{"formula": "AgAuBa₂In", "sg": "Imm2, #44", "xc": "PET-MAD-S 1.6 (machine-learned potential)", "bulk modulus [GPa]": 35}
{"formula": "Co₄Ru₅", "sg": "I4/mmm, #139", "xc": "SevenNet-0 (machine-learned potential)", "volume [Å³/atom]": 12.6}
{"formula": "Au₆Zn", "sg": "R-3, #148", "case": "at 5 GPa", "xc": "DFT-PBEsol", "density of states within about 0.2 eV of the Fermi level [states/eV per atom]": 0.284}
{"formula": "C₆H₂F₄O₂", "sg": "P2₁/c, #14", "case": "(010) in-plane biaxial strain of +3%, no out-of-plane cell relaxation", "xc": "HSE06+D3(BJ)", "lowest optical phonon at the zone centre (negative if imaginary) [cm⁻¹]": 31.06}
{"formula": "H₈NC₃Cl", "sg": "P2₁/c, #14", "case": "uniaxial strain ε = -1.2% along [010]", "xc": "PBEsol+D3", "hole mass (harmonic mean over directions) [m_e]": 3.781}
{"formula": "BGaN₂", "sg": "Aem2, #39", "case": "at 4 GPa", "xc": "rev-vdW-DF2", "remark": "doubtful", "hole mass (harmonic mean over directions) [m_e]": 1.031}
{"formula": "CoFeIP", "case": "ultrathin sheet", "xc": "DFT (LDA)", "remark": "doubtful", "work function [eV]": 3.22}
{"formula": "ordered PdCoSi₀.₇₅Ge₀.₂₅", "sg": "I4mm, #107", "xc": "DFT-r2SCAN", "remark": "without LO-TO splitting", "highest zone-center phonon frequency [cm-1]": 427}
{"formula": "Al₂GePt₂Ta", "sg": "I4/mmm, #139", "xc": "MS0", "density of states within about 0.4 eV of the Fermi level [states/eV per atom]": 0.415}
{"formula": "HIMnO", "sg": "Cmc2₁, #36", "xc": "GW (G0W0 from r2SCAN)", "calculated band gap [eV]": 2.87}
{"formula": "Ir2CoPdSi2", "sg": "P3m1", "case": "-3% biaxial strain in the (0001) plane, other dimensions held", "xc": "r2SCAN+rVV10", "density of states within about 0.4 eV of the Fermi level [states/eV per atom]": 0.463, "spin polarisation near the Fermi level [%]": -22.96, "largest spin moment on one atom [μB]": 1.495, "energy relative to the unstrained cell [meV/atom]": 49.53, "mean in-plane stress, positive in tension [GPa]": -21.95}
{"formula": "AlH3", "sg": "R-3c", "case": "at 10 GPa", "xc": "vdW-DF-C09", "hole mass (harmonic mean over directions) [m_e]": 0.743}
{"formula": "CaGeSeO6", "sg": "P312", "xc": "DFT-HSE06", "calculated smallest direct gap [eV]": 5.231}
{"formula": "dimanganese boride (Mn₂B)", "sg": "I4/mcm, #140", "xc": "MACE-MPA-0 (machine-learned potential)", "formation energy [eV/atom]": -0.46, "experiment": "formation enthalpy -91.6 kJ/mol (tetragonal, 298 K)"}
{"formula": "Mg₄Sn₃", "sg": "Immm, #71", "case": "at 0.5 GPa", "xc": "DFT-r2SCAN", "remark": "doubtful: the k-mesh, or the interpolation on it, may be too coarse", "lattice constant a [Å]": 3.261, "lattice constant b [Å]": 4.320, "lattice constant c [Å]": 22.91, "shortest distance from Mg to its first shell of neighbours [Å]": 3.070, "longest distance from Mg to its first shell of neighbours [Å]": 3.328}
{"formula": "tungsten disulfide (WS₂)", "sg": "P-6m2, #187", "xc": "HSE06+D3", "volume [Å³/atom]": 19.4, "experiment": "WS2 (R3m): volume 17.74 Å³/atom (diffraction)"}